Rb(H2SeO3)(HSeO3) (space group #19)
functional: revPBE+D3
volume: 14.2 Å³ per atom
lab value: volume = 13.74 Å³/atom (diffraction)

RTP (rubidium titanyl phosphate)
functional: rev-vdW-DF2
volume: 14.1 Å³ per atom
lab value: volume = 13.91 Å³/atom (293 K, diffraction)

orthorhombic I (space group Cmce)
functional: hybrid DFT (HSE06)
electronic permittivity: 5.97

zirconium triiodide (space group #59)
functional: BEEF-vdW
formation energy: -0.96 eV per atom
lab value: ZrI3 (phase not stated): formation enthalpy = -397.48 kJ/mol (298 K)